Calculated properties

r²SCAN gives Cs4Ag2AsSb [Amm2] an average volume per atom of 39.9 Å^3/atom.
BEEF-vdW gives Cd2CuC10N4O8H14Cl4 [P-1] an average volume per atom of 13.4 Å^3/atom. In experiments on Cd2CuC10N4O8H14Cl4 (P-1), the volume is 12.39 Å³/atom (190 K, diffraction).
r²SCAN gives Sc2Ni2S7 (scandium nickel sulfide) [Fd-3m] an average volume per atom of 17.5 Å^3/atom.
GGA-PBEsol gives MnAg3Se4 (manganese silver selenide) [I-42m] (FM state) an average volume per atom of 23.8 Å^3/atom.
SevenNet-l3i5 (machine-learned potential) gives KGaSnS4 (potassium gallium tin sulfide) [I-4] an average volume per atom of 29.9 Å^3/atom.
GGA-PBEsol gives Ag2CdGeS4 [Pmn21] an average volume per atom of 22.3 Å^3/atom.
GGA-PBEsol predicts that Ti3TaCo4Al4 [Pmm2] (-0.5% biaxial strain in the (001) plane) has an average volume per atom of 13.4 Å^3/atom.
GGA-PBEsol gives HgZn3S4 (mercury zinc sulfide) [P3m1] (-1% equibiaxial strain in (0001)) an average volume per atom of 20.3 Å^3/atom.
rVV10 gives SbCl3 [P-31m] an average volume per atom of 29.5 Å^3/atom.
GGA-PBEsol predicts that Zn4Sn3SiP8 [C2] (+2.4% equibiaxial strain in (001)) has an average volume per atom of 22.1 Å^3/atom.
MACE-MPA-0 (machine-learned potential) gives KPrO2 (potassium praseodymium oxide) [R-3m] an average volume per atom of 18.7 Å^3/atom. In experiments on it, the volume is 17.83 Å³/atom (diffraction).
M06-SX gives Ac2SeTeF2 [P-3m1] an average volume per atom of 25.1 Å^3/atom.
GGA-PBEsol predicts that intermetallic Ca4NiCo3 [Pmm2] has an average volume per atom of 21.2 Å^3/atom.
r²SCAN gives intermetallic Sc4RhCo2Ag [R-3m] (remark: doubtful: a missing or small moment may come from starting with too little spin, or none) an average volume per atom of 16.6 Å^3/atom.
PET-MAD-S 1.6 (machine-learned potential) gives Hg7S6Te [R-3m] an average volume per atom of 22.2 Å^3/atom.
GGA-PBEsol predicts that KAu2PO4 [I-42m] has an average volume per atom of 14.2 Å^3/atom.